Calculations on BaSnNb2O8 (space group C2/m) with r2SCAN shifted to the HSE06 gap yield a photon energy hν at the 1 per micron onset of direct absorption of 6.11 eV, a calculated absorption onset energy minus bandgap of 0.30 eV, a photon energy hν at the 10 per micron onset of direct absorption of 6.32 eV, a direct absorption coefficient at 589 nm of 0.00 per μm and an ideal solar cell efficiency for a 0.5 μm thick absorber with direct absorption only of 0.0 %.
Calculations on NiCuAu (space group C2/m) with r2SCAN meta-GGA yield an average Bader volume of Ni of 11.1 Å^3, an average Bader volume of Cu of 11.0 Å^3 and an average Bader volume of Au of 17.5 Å^3.
Calculations on Ca7Al3N2 (space group Cmmm) with r2SCAN meta-GGA yield a shortest Ca–N bond length of 2.31 angstrom, a shortest Al–Al distance of 2.87 angstrom and a shortest Ca–Al bond length of 3.21 angstrom.
Calculations on FeTe6O13 (space group P-1) with r2SCAN+U yield a shear modulus μ of 25.8 GPa, a Young's modulus E of 65.2 GPa, a lateral contraction ratio ν of 0.26, a theoretical density of 5.88 g/cm³, an inverse volume compressibility of 46.2 GPa and a universal anisotropy index A^U of 2.0.
Calculations on Cs2NaScSb2 (space group Ibam) with r2SCAN+rVV10 yield an elastic constant C44 of 4.8 GPa, an elastic constant C55 of 14.3 GPa and an elastic constant C66 of 4.8 GPa.
Calculations on Ba2MgV2Si4O14 (space group P1) with r2SCAN+U yield a compression modulus of 80 GPa.
With r2SCAN meta-GGA, we obtain for TiVWAl (space group F-43m) an average Bader volume of Ti of 10.4 Å^3, an average Bader volume of V of 12.2 Å^3, an average Bader volume of W of 24.1 Å^3 and an average Bader volume of Al of 13.9 Å^3.
With r2SCAN+rVV10, we obtain for C22H12Cl2 (space group P21/c) an average Bader charge of C of -0.01 e, an average Bader charge of H of 0.06 e and an average Bader charge of Cl of -0.26 e.
Calculations on Pd4CuAl5 (space group P4/mmm) with r2SCAN meta-GGA yield an interband part of Im ε(ω) at a photon energy of 0.5 eV of 88, an interband part of Im ε(ω) at a photon energy of 0.75 eV of 31, an interband part of Im ε(ω) at a photon energy of 1 eV of 14, an interband part of Im ε(ω) at a photon energy of 1.25 eV of 9.0, an interband part of Im ε(ω) at a photon energy of 1.5 eV of 5.8 and an interband part of Im ε(ω) at a photon energy of 2 eV of 5.0.
Calculations on LiC2O2 (space group C2/m) with r2SCAN with spin–orbit coupling yield a spin-orbit-induced spin splitting in the valence band of 0.00 meV, a valence-band spin-splitting constant of 0.00 eV Å, a conduction-electron spin splitting of 0.00 meV and a conduction-band spin-splitting coefficient α of 0.00 eV Å.
Calculations on Mg6PdPt2 (space group P-3m1) with r2SCAN meta-GGA yield an ω_p of 6.07 eV, a Fermi-surface rms average of v_F of 8.39 ×10⁵ m/s, a ρ_0 × λ of 11.8 ×10⁻¹⁶ Ω m², a plasma frequency along the direction where it is lowest of 5.55 eV, a highest plasma frequency ω_p in any direction of 6.32 eV and a ρ_0λ along the best axis of 11.0 ×10⁻¹⁶ Ω m².
Calculations on Nb4Sn2CN (space group P-3m1) with r2SCAN meta-GGA yield a resistivity × MFP, worst axis of 23.8 ×10⁻¹⁶ Ω m².
With r2SCAN meta-GGA, we obtain for Zr12AuAl3 (space group P4/mmm) a DOS at E_F of 0.83 per eV per atom.
With r2SCAN meta-GGA, we obtain for In2Ga3Bi (space group C2/m) an ω_p of 4.37 eV, a Fermi-surface rms average of v_F of 6.99 ×10⁵ m/s, a ρ_0 × λ of 19.4 ×10⁻¹⁶ Ω m², a plasma frequency along the direction where it is lowest of 3.27 eV, a highest plasma frequency ω_p in any direction of 5.13 eV and a ρ_0λ along the best axis of 15.0 ×10⁻¹⁶ Ω m².
Calculations on MnFeRuAs (space group F-43m) with r2SCAN meta-GGA yield a compression modulus of 175 GPa.
Calculations on La3In5O12 (space group Ia-3d) with r2SCAN meta-GGA yield an electron density-of-states effective mass of 0.33 m0, a conduction band effective density of states N_c at 300 K of 4.8e+18 cm^-3, an energy separation to the next conduction band of 1.83 eV, a m_h* of 7.8 m0, a m*_DOS,h of 14 m0 and an effective DOS N_v (T = 300 K) of 1.3e+21 cm^-3.
With r2SCAN+rVV10, we obtain for W2N3 (space group P63/mmc) an ε_1 at 633 nm of 12 and an imaginary permittivity ε″ at 633 nm of 6.6.
With r2SCAN+rVV10, we obtain for (NH3OH)C3H2O2N9 (space group P1) a volume of 9.1 Å^3/atom. In the lab, it shows a volume of 9.53 Å³/atom (296 K, diffraction).
With HSE06 hybrid DFT, we obtain for PbHg3F8 (space group Pm-3m) a calculated E_g^dir of 3.81 eV, a calculated fundamental gap including spin–orbit effects of 2.93 eV and a calculated lowest direct bandgap including spin-orbit interaction of 3.76 eV.
With r2SCAN+rVV10 shifted to the HSE06 gap, we obtain for InPaSe3 (space group Cmcm) a refractive index n (λ → ∞) of 3.00, an ε_inf of 8.98, a 589 nm refractive index of 3.94, a long-wavelength refractive-index anisotropy of 0.171, a double refraction for 589 nm light of 0.266 and a photon energy hν at the 1 per micron onset of direct absorption of 1.85 eV.
Calculations on Ba2Sr7 (space group P-3m1) with r2SCAN meta-GGA yield an E_form of -0.02 eV/atom.
With r2SCAN meta-GGA, we obtain for LaSc5Al3 (space group P63/mcm) an average Bader volume of La of 25.6 Å^3, an average Bader volume of Sc of 14.4 Å^3 and an average Bader volume of Al of 35.4 Å^3.
With r2SCAN+U, we obtain for Cs2PuO2F4 (space group C2/m) an average Bader charge of Cs of 0.93 e, an average Bader charge of Pu of 2.85 e, an average Bader charge of O of -0.83 e and an average Bader charge of F of -0.76 e.
With r2SCAN meta-GGA, we obtain for Ca3Pt2Zn3 (space group Pnma) a calculated fundamental gap including spin–orbit effects of 0.00 eV.